DFT results

When KH₂PO₄ [Fdd2] is calculated with r²SCAN, the formation energy is -1.96 eV per atom. As measured, KH2PO4 (I-42d) has a formation enthalpy of -1568.3 kJ/mol (298 K).

When Ti2Pd3AgIn2 [Pn-3m] is calculated with r²SCAN, the formation energy is -0.47 eV per atom.

When PbSnTa₂S₄ (lead tin tantalum sulfide) [Pmm2] (ISPIN = 1) is calculated with r²SCAN, the formation energy is -0.97 eV per atom.

We ran r²SCAN+rVV10 on Cs₂TeI₂Cl₄ [C2/m] and found that its formation energy is -1.35 eV per atom.

When BaSrC4 [C2] is calculated with r²SCAN, the formation energy is -0.11 eV per atom.

When KB2F7 [C2] is calculated with r²SCAN, the formation energy is -3.13 eV per atom.

We ran r²SCAN+rVV10 on RbCu₃Br₄ (rubidium copper bromide) [I222] and found that its formation energy is -0.71 eV per atom.

We ran r²SCAN on MgBe₂N₂ (magnesium beryllium nitride) [P-3m1] and found that its formation energy is -1.20 eV per atom.

When GaRhO3 [Pna21] is calculated with r²SCAN, the formation energy is -1.44 eV per atom.

When LiAsTe₂ [Cc] is calculated with r²SCAN, the formation energy is -0.42 eV per atom.

We ran r²SCAN on BaMg₄P (barium magnesium phosphide) [Cmmm] and found that its formation energy is -0.43 eV per atom.

We ran r²SCAN+rVV10 on K2Mg2Si2O7 [P-31m] and found that its formation energy is -2.88 eV per atom.

When Cs₃ZnAlO₄ (cesium zinc aluminum oxide) [C2] is calculated with r²SCAN, the formation energy is -2.01 eV per atom.

When PbLaO₂Br [Cmcm] is calculated with r²SCAN, the formation energy is -2.47 eV per atom.

When CaAgCd intermetallic [Pnma] is calculated with r²SCAN, the formation energy is -0.34 eV per atom.

We ran r²SCAN on GeTaN₃ [C2/m] and found that its formation energy is -0.67 eV per atom.

When BaIrGeH [P3m1] is calculated with r²SCAN, the formation energy is -0.54 eV per atom.

We ran r²SCAN on TbPd₂Bi intermetallic [Fm-3m] and found that its formation energy is -0.78 eV per atom.

When K₂UZrO₆ (potassium uranium zirconium oxide) [Fm-3m] is calculated with LDA, the formation energy is -3.17 eV per atom.

When geikielite (MgTiO₃) [R-3] is calculated with vdW-DF3-opt2, the formation energy is -3.19 eV per atom. Measurements on it find a formation enthalpy of -1570 kJ/mol, or -3.26 eV/atom (298 K, Kubaschewski's thermochemical tables).

When MgHfN2 [I41/amd] is calculated with r²SCAN, the formation energy is -1.68 eV per atom.

When TaSiSb [P4/nmm] is calculated with r²SCAN, the formation energy is -0.31 eV per atom.

We ran r²SCAN on HoCu3Br6 [R3] and found that its formation energy is -1.04 eV per atom.

We ran r²SCAN on Rb₂Cd₂SnSb (rubidium cadmium tin antimonide) [P4mm] and found that its formation energy is -0.35 eV per atom.

When ScGeS₃ [R-3] is calculated with r²SCAN+rVV10, the formation energy is -1.24 eV per atom.

We ran r²SCAN on Li₂ZrF₆ (lithium zirconium fluoride) [C2/c] and found that its formation energy is -3.65 eV per atom.

We ran r²SCAN on γ-CuI [F-43m] and found that its formation energy is -0.19 eV per atom. Measurements on it find a formation enthalpy of -67.8 kJ/mol (marshite, 298 K).

When sinoite (Si₂ON₂) is calculated with r²SCAN+D4, the formation energy is -1.88 eV per atom. Experimentally, it has a formation enthalpy of -925 kJ/mol (sinoite, 298.15 K).

We ran r²SCAN+rVV10 on BaMg₄Hg₅ intermetallic [R-3m] and found that its formation energy is -0.34 eV per atom.

We ran r²SCAN+rVV10 on β-LiAsSe₂ and found that its formation energy is -0.64 eV per atom.

When Th₂WTeO₁₀ [P-1] is calculated with r²SCAN, the formation energy is -2.71 eV per atom.

We ran r²SCAN on Mo₃Si₂ (molybdenum silicide) [P4/mbm] and found that its formation energy is -0.26 eV per atom.